Lattice thermal conductivity at 300 K, by material and method

β-BaCu2S2: calculated: PET-OMat-S+D3(BJ) (machine-learned potential) 2.063 W/(m K); GGA-PBEsol 1.846 W/(m K) | lab: 0.86 W/(m K) (thermal conductivity, polycrystal, 295 K, laser flash); 0.6 W/(m K) (thermal conductivity, polycrystal, 295 K, total thermal conductivity)
LSO (Lu2SiO5): calculated: r²SCAN 3.5 W/(m K); Boltzmann equation in the hybrid HSE06 3.46 W/(m K); Boltzmann equation in r2SCAN 3.53 W/(m K) | lab: 4.9 W/(m K) (thermal conductivity, monoclinic, single crystal, 303 K, undoped); 5.3 W/(m K) (thermal conductivity, monoclinic C, single crystal)
antifluorite Be2C: calculated: PET-OMAD-S (machine-learned potential) 106 W/(m K); Boltzmann equation in r2SCAN 108.9 W/(m K); Boltzmann equation in r2SCAN+rVV10 111 W/(m K) | lab: 21 W/(m K) (thermal conductivity, cubic, 293 K); 0.209 W/(cm K), or 20.9 W/(m K) (thermal conductivity, 298 to 898 K)
YVO4 (I41/amd): calculated: r²SCAN 9.33 W/(m K); Boltzmann equation in r2SCAN 9.2 W/(m K); GGA-PBEsol 8.578 W/(m K) | lab: 8.9 W/(m K) (thermal conductivity, in the basal plane, 295 K, quasi-one-dimensional flash method)
monoclinic AlNbO4 (C2/m): calculated: Boltzmann equation in the hybrid HSE06, by the Boltzmann equation in HSE06 17.39 W/(m K); GGA-PBEsol 15.94 W/(m K); r²SCAN 16.64 W/(m K) | lab: 2 W/(m K) (thermal conductivity, polycrystal, 90.6% dense, 298 K, laser flash with DSC heat capacity)
LiGaO2 (Pna21): calculated: Boltzmann equation in r2SCAN+rVV10 23.12 W/(m K); Boltzmann equation in r2SCAN 21.79 W/(m K); Boltzmann equation in the hybrid HSE06 19.58 W/(m K) | lab: 17 W/(m K) (thermal conductivity, single crystal, 295 K, 3-omega)
SiO2 (P42/mnm): calculated: Boltzmann equation in PET-MAD, on a structure that the potential relaxed and DFT didn't, by the Boltzmann equation in a learned potential 74.59 W/(m K) | lab: 80 W/(m K) (thermal conductivity, single crystal, 295 K, time-domain thermoreflectance)
CaF2 (Fm-3m): calculated: PET-MAD-S 1.6 (machine-learned potential) 8.657 W/(m K); r²SCAN 11 W/(m K); Boltzmann equation in the hybrid HSE06, by the Boltzmann equation in HSE06 8.17 W/(m K) | lab: 9.71 W/(m K) (thermal conductivity, 298 K); 9.76 W/(m K) (thermal conductivity, 300 K); 9.7 W/(m K) (thermal conductivity, 295 K, two-strip method)
EuMg2Sb2 (P-3m1): calculated: r2SCAN+rVV10 6.3 W/(m K) | lab: 3.7 W/(m K) (thermal conductivity, polycrystal, 304 K, less the electrons' part)
Se (P3121): calculated: PET-OMat-S+D3(BJ) (machine-learned potential) 2.772 W/(m K); rev-vdW-DF2 2.908 W/(m K) | lab: 2 W/(m K) (thermal conductivity, 298 K)
stannite Cu2ZnSnSe4: calculated: PET-OMAD-S+D3(BJ) (machine-learned potential) 6.859 W/(m K); r²SCAN 7.219 W/(m K); GGA-PBEsol 7.951 W/(m K) | lab: 3.2 W/(m K) (thermal conductivity, stannite, 298 K)
RuAl2 (Fddd): calculated: r²SCAN 18 W/(m K) | lab: 13 W/(m K) (thermal conductivity, polycrystal, 89% dense, 295 K, total conductivity of a poor electrical conductor)